LDA gives ZrPtS3Te (P3m1) a volume of 21.3 Å³ per atom. PET-OMAD-S (machine-learned potential) gives IrRh2Te3S6 (C2/m) a volume of 20.8 Å³ per atom. r²SCAN gives indium aluminum arsenide (In3AlAs4) (Pm) a volume of 26.9 Å³ per atom. r²SCAN gives the Rh-In compound Rh2In3 (P-3m1) a volume of 19.2 Å³ per atom. PET-OMAD-S (machine-learned potential) gives Y3GeTe2 (P-3m1) a volume of 27.0 Å³ per atom. GGA-PBEsol predicts that the Sr-Sc-In compound SrSc2In3 (P4/mmm) has a volume of 24.7 Å³ per atom. GGA-PBEsol gives potassium copper chloride (KCuCl2) (I-42d) ((001) biaxial strain, ε = +1.5%) a volume of 23.5 Å³ per atom. PET-OMat-S (machine-learned potential) predicts that α′-Ga2S3 (Cc) (-1% uniaxial strain parallel to [010]) has a volume of 22.8 Å³ per atom. Experiment gives unstrained Ga2S3 (Cc) a volume of 21.34 Å³/atom (294 K, diffraction). HSEsol gives the Ba-Pd-Zn-In compound BaPdZnIn (R3m) a volume of 26.3 Å³ per atom. rMS-RPBEl gives the La-Ir-Rh compound La2IrRh (Fm-3m) a volume of 22.7 Å³ per atom. r²SCAN gives Ba2GeO4 (I4/mmm) a volume of 14.9 Å³ per atom. r2SCAN+SOC predicts that W2GeC (P63/mmc) has a volume of 13.3 Å³ per atom.